Task: estimate the DFT-PBEsol result for Li2Ca (Fd-3m).
Answer: volume 27.2 Å³/atom
In experiments on it, the volume is 28.94 Å³/atom (diffraction).